First-principles data

[GW (G0W0@PBEsol)] LiI (Fm-3m): computed band gap Eg = 6.0 eV [experiment: band gap 6.1 eV (rock salt, mostly low-temperature values)]
[LDA] NiAs-type nickel antimonide, +3% uniaxial strain along [0001]: volume = 16 Å³/atom [experiment: unstrained NiSb (P63/mmc): volume 17.28 Å³/atom (diffraction)]
[LDA] cubic barium magnesium tungsten selenide Ba₂MgWSe₆ (Fm3̄m): formation energy from the elements = -1.1 eV atom⁻¹
[r2SCAN] fcc lanthanum, -2% biaxial strain in the (001) plane: volume = 36 Å³/atom [experiment: unstrained La (Fm-3m): volume 37.03 Å³/atom (diffraction)]
[PET-OMAD-S (machine-learned potential)] hcp Hf (P63/mmc): volume = 22 Å³/atom [experiment: volume 22.38 Å³/atom (diffraction)]
[PBE] rhombohedral barium titanate (R3m): volume = 13 Å³/atom [experiment: volume 12.85 Å³/atom (diffraction)]
[PBEsol] TiSiC2 (P3m1), -1% uniaxial strain along [0001]: hole conductivity effective mass (directional harmonic mean) = 0.326 m0, strain energy Es = 0.413 meV per atom, uniaxial stress σ (positive in tension) = -1.077 GPa
[PET-OMAD-S (machine-learned potential)] CsKCl2 (P4/mmm): volume = 37 Å³/atom
[PBEsol] rock salt barium sulfide (Fm3̄m): computed min. direct gap = 2.128 eV [experiment: smallest direct gap 3.94 eV (NaCl type, single crystal, 2 K, direct gap at X point)]
[r2SCAN] B2 PdCa: volume = 22 Å³/atom
[PBEsol] trigonal hafnium titanium silicide Hf₂TiSi₃ (P3̄m1): bulk modulus K = 122 GPa
[GW (G0W0@PBE)] AlBP2 (R3m): computed band gap Eg = 1.2 eV